First-principles data

Q: What does r2SCAN give for SrCaCu2As2 (P-3m1)?
A: The a-axis length is 4.207 Å, the cell parameter along the c axis is 8.254 Å, the density ρ is 5.312 g/cm3, the mean NN distance is 2.678 Å, the shortest center-to-vertex distance in the Ca coordination polyhedron is 3.106 Å and the distance from calcium to the furthest atom in its first coordination sphere is 3.128 Å.

Task: estimate the r²SCAN+D3(BJ) result for C₆H₈O₄ (P1̄).
Answer: a-axis length 3.736 Å, lattice parameter b 5.526 Å, cell parameter along the c axis 8.257 Å, density ρ 1.520 g/cm3 and mean NN distance 1.142 Å
In the lab, C6H8O4 (P-1) shows a = 3.873, b = 5.655, c = 8.378 Å (single crystal, 112 K, single-crystal X-ray diffraction, on the paper's own axes).